Simulation summary

crystal, space group, system, theory, remark, result, measured
CsCa₂TaO₅, Immm, on the lattice of RbCa2TaO5, r²SCAN, without LO-TO splitting, highest zone-center phonon frequency 737 cm-1, -
Ti2MoPd, Fm-3m, -, PET-OMAD-S (machine-learned potential), -, shear modulus (Hill average) 71.35 GPa; Young's modulus (Hill average) 188.2 GPa; elastic constant C11 274.9 GPa; elastic constant C12 122.2 GPa; elastic constant C44 68.19 GPa; Poisson's ratio (Hill average) 0.319, -
ordered In₀.₅Al₀.₅Sb, R3m, -1.5% biaxial strain in the (0001) plane, PET-OMAD-S (machine-learned potential), -, "energy relative to the unstrained cell 4.426 meV/atom; mean in-plane stress, positive in tension -1.475 GPa", -
AuZn₂Ga, P4/mmm, -, GGA-PBEsol, without LO-TO splitting, highest zone-center phonon frequency 218 cm-1, -
Zr₅C₂N₃, P-6m2, -, GGA-PBEsol, -, formation energy -1.01 eV/atom, -
Cs2ZnSi, Cmcm, -, HISS, -, elastic Debye temperature 102.8 K, -
PbCl₂ (lead dichloride), P2₁/m, +1.5% biaxial strain in the (100) plane, rMGGAC, -, calculated smallest direct gap 4.446 eV, "unstrained PbCl2 (orthorhombic, Pnma): band gap = 4.86 eV (5 K, from n=1 and n=2 excitons, assumed hydrogenic, exciton series)"
Sr3WO6, C2/m, -, AM05, -, mean electron effective mass 0.92 m_e, -
ordered NaBa₀.₅Sr₀.₅P, P-4m2, -, HISS, -, calculated smallest direct gap 2.349 eV; hole mass (harmonic mean over directions) 1.149 m_e; shear modulus (Hill average) 15.89 GPa; Young's modulus (Hill average) 41.14 GPa; elastic constant C11 54.75 GPa; elastic constant C12 28.39 GPa, -
RbAgF₆, R-3m, at 1.5 GPa, r²SCAN, without LO-TO splitting, highest zone-center phonon frequency 638 cm-1, -
ordered Pb₂CdSe₀.₅S₁.₅Te, Cm, -, GGA-PBEsol, -, transverse speed of sound in a polycrystal 1.661 km/s; elastic Debye temperature 186.3 K, -
Bi₂O₂Te (bismuth oxytelluride), I4/mmm, +0.8% biaxial strain in the (110) plane, HSE06, without LO-TO splitting, highest zone-center phonon frequency 403 cm-1, -
Cs2H2FCl3, Fmm2, -1.2% uniaxial strain along [100], HSE06, -, calculated smallest direct gap 6.187 eV, -
TbY₂Si₆, R-3m, -, WC, "not the ground state; doubtful: the run may have ended in a false, metastable or unconverged electronic or spin state", net magnetic moment 0.00 μB/atom, -
Ti4C2AsP, P-6m2, -, PET-OMAD-S (machine-learned potential), -, formation energy -1.08 eV/atom, -
YNiHgGe₂, I-4m2, +2.25% biaxial strain in the (001) plane, HISS, -, calculated band gap 0.00 eV, -
AgSb3, R-3m, -, OFR2, -, density of states within about 0.2 eV of the Fermi level 0.503 states/eV per atom; mean Fermi velocity 9.927 10⁵ m/s, -
BaSiF6, Fm-3m, -, LDA, -, bulk modulus 56 GPa, -
SrAgI3Br3, P1, -, GGA-PBEsol, -, volume 39.9 Å³/atom, -
Cs₂SiCl₅Br, I4mm, -, GGA-PBEsol, -, lowest optical phonon at the zone centre (negative if imaginary) 47.26 cm⁻¹; mean electronic relative permittivity 2.942; long-wavelength refractive index (mean over directions) 1.715; birefringence (extraordinary less ordinary index) 0.014, -
Cu2SnO2, C2/c, -, r²SCAN, doubtful, mean lattice thermal conductivity at 300 K 2.581 W/(m K); mean lattice thermal conductivity at 300 K with a single isotope of each element 2.600 W/(m K), -
CsRbTeF6, P3, -, SevenNet-l3i5 (machine-learned potential), -, volume 20.1 Å³/atom, -
ScSb₂Se₂S₂Br, C2/m, -1% uniaxial strain along [010], rVV10, -, "energy relative to the unstrained cell 0.611 meV/atom; uniaxial stress, positive in tension -0.761 GPa", -
Cu₂SnS₃ (dicopper tin trisulfide), Imm2, -, PET-OMat-S (machine-learned potential), -, volume 20.4 Å³/atom, "Cu2SnS3 (Cc): volume = 20.06 Å³/atom (293 K, diffraction)"
Bi₂Si₂O₇, C2/m, at 6 GPa, optB88-vdW, -, volume 13.1 Å³/atom, -
Li₂LaInTe₄, P2/m, -, mTASK, -, mean electron effective mass 0.57 m_e, -
CdHgSb4S8, C2/m, -, rVV10, -, volume 25.4 Å³/atom, -
Mg₂ZnO₃, Immm, -, SevenNet-0 (machine-learned potential), -, volume 9.8 Å³/atom, -
AgGaTe2, I-42d, +1.5% biaxial strain in the (110) plane, GGA-PBEsol, -, volume 30.3 Å³/atom, unstrained AgGaTe2 (I-42d): volume = 29.51 Å³/atom (diffraction)
CoPdAg₂In, P3m1, -, PBEsol+SOC, -, net magnetic moment 0.38 μB/atom, -
Ga₂AlP₂Sb, I-4m2, -, GGA-PBEsol, -, transverse speed of sound in a polycrystal 3.107 km/s; elastic Debye temperature 362.8 K, -
ordered Hf₀.₇₅Ti₀.₂₅RhAs, P-43m, -, SOGGA11, doubtful, mean electronic relative permittivity 17.64; long-wavelength refractive index (mean over directions) 4.200, -